PBE+D3(BJ) run on Li3Ga2AlS6 (space group C2/m) (remark: doubtful: it includes the strain energy of another functional's geometry) finished: formation enthalpy = -1.14 eV atom⁻¹
PET-OMat-S (machine-learned potential) run on Tl6NbAsSe8 (space group P-43m) finished: formation enthalpy = -0.42 eV atom⁻¹
DFT-PBE run on Ti2CN (space group R-3m) (remark: doubtful: it includes the strain energy of another functional's geometry) finished: formation enthalpy = -1.38 eV atom⁻¹
DFT-r2SCAN run on MgCd2Zn2Te5 (space group R3m) finished: formation enthalpy = -0.64 eV atom⁻¹
DFT-r2SCAN run on NaSnP (space group P63mc) (remark: doubtful: it includes the strain energy of another functional's geometry) finished: formation enthalpy = -0.38 eV atom⁻¹
MACE-MPA-0 (machine-learned potential) run on Fe3Co4 (space group I4mm) finished: formation enthalpy = 0.00 eV atom⁻¹
DFT-r2SCAN run on Ba2CaPbTi4O12 (space group I4mm) (remark: doubtful: it includes the strain energy of another functional's geometry) finished: formation enthalpy = -3.20 eV atom⁻¹
PET-OMat-S (machine-learned potential) run on MoReS2Se2 (space group Cm) (remark: doubtful: it includes the strain energy of another functional's geometry) finished: formation enthalpy = -0.49 eV atom⁻¹
PET-OMAD-S (machine-learned potential) run on A15 Nb3Au finished: formation enthalpy = -0.14 eV atom⁻¹
DFT-r2SCAN run on YSiGeTaO8 (space group I-4) (remark: doubtful: it includes the strain energy of another functional's geometry) finished: formation enthalpy = -2.88 eV atom⁻¹
DFT-PBEsol run on Mg6SiSnGe (space group Imm2) (remark: doubtful: it includes the strain energy of another functional's geometry) finished: formation enthalpy = -0.20 eV atom⁻¹
DFT-PBEsol run on WPdSi (space group P-62m) finished: formation enthalpy = -0.23 eV atom⁻¹
DFT (LDA) run on Sc2Te3 (space group R-3m) (remark: doubtful: it includes the strain energy of another functional's geometry) finished: formation enthalpy = -1.22 eV atom⁻¹
DFT-PBE run on HfTa2O6 (space group P-3m1) finished: formation enthalpy = -2.70 eV atom⁻¹
DFT (LDA) run on Cd2HgSTe2 (space group Imm2) finished: formation enthalpy = -0.34 eV atom⁻¹
revPBE run on cubic spinel Ge3N4 finished: formation enthalpy = 0.23 eV atom⁻¹ [measured: Ge3N4 (phase not stated): formation enthalpy = -65.3 kJ/mol (298 K)]
DFT (LDA) run on In9Ga3Se9Te2S (space group P31m) (remark: doubtful: it includes the strain energy of another functional's geometry) finished: formation enthalpy = -0.47 eV atom⁻¹
rev-vdW-DF2 run on TaWMo2S8 (space group Cm), sheet, 1 layer finished: formation enthalpy = -0.98 eV atom⁻¹
MACE-MPA-0 (machine-learned potential) run on Ni3AgCu2Sn2 (space group Cmmm) finished: formation enthalpy = -0.06 eV atom⁻¹
DFT-r2SCAN run on PtAs2 (space group Pa-3) finished: formation enthalpy = -0.61 eV atom⁻¹ [measured: formation enthalpy = -176 kJ/mol (give or take 0.051, at 298 K, from decomposition pressures by torsion effusion)]
PET-OMAD-S+D3(BJ) (machine-learned potential) run on ordered Cd0.75Zn0.25Se (space group Cm) finished: formation enthalpy = -0.50 eV atom⁻¹
DFT-PBEsol run on ordered In0.5Ga0.5Sb (space group Pmn2_1) finished: formation enthalpy = -0.07 eV atom⁻¹
r2SCAN+D3(BJ) run on Bi2Te3 (space group R-3m), 2D sheet, 1 layer thick (remark: doubtful: it includes the strain energy of another functional's geometry) finished: formation enthalpy = -0.20 eV atom⁻¹
SevenNet-l3i5 (machine-learned potential) run on BaMnCoAs2 (space group I-4m2) finished: formation enthalpy = -0.62 eV atom⁻¹
DFT (LDA) run on WMoSeTe2S (space group P3m1) (remark: doubtful: it includes the strain energy of another functional's geometry) finished: formation enthalpy = -0.46 eV atom⁻¹
revTPSS run on ZrTi3B8 (space group P6/mmm) (remark: doubtful: it includes the strain energy of another functional's geometry) finished: formation enthalpy = -1.10 eV atom⁻¹
MACE-MPA-0+D3(BJ) (machine-learned potential) run on HfZrN2O (space group Cm) finished: formation enthalpy = -2.27 eV atom⁻¹
PET-OMAD-S (machine-learned potential) run on ScPdZnAl (space group F-43m) finished: formation enthalpy = -0.69 eV atom⁻¹
DFT (LDA) run on AlBN2 (space group Cm) finished: formation enthalpy = -1.34 eV atom⁻¹
r2SCAN+rVV10 run on SnO2 (space group P3_221) (remark: doubtful: it includes the strain energy of another functional's geometry) finished: formation enthalpy = -1.53 eV atom⁻¹ [measured: SnO2 (tetragonal, P42/mnm): formation enthalpy = -580.7 kJ/mol, or -2.006 eV/atom (298 K)]
DFT-PBEsol run on Mg2SnSiN4 (space group I-4) finished: formation enthalpy = -0.82 eV atom⁻¹
DFT-PBEsol run on TaWMo2 (space group Fm-3m) finished: formation enthalpy = -0.14 eV atom⁻¹